| Formula | Space group | Method | Remark | Result | experiment |
|---|---|---|---|---|---|
| AlTaO4 | Pbcn | the Bethe-Salpeter equation for an X-ray absorption spectrum (on r2SCAN's bands) | at one of O's 2 sites | X-ray absorption cross section at the first maximum of the oxygen K edge from the Bethe–Salpeter equation 1.57 Mb | - |
| MgZn3S4 | No. 215 | an optimally tuned hybrid with spin-orbit coupling | - | theoretical energy band gap 4.40 eV | Zn0.75Mg0.25S (alloy, P63mc): band gap = 3.95 eV (film, 300 K, optical transmission) |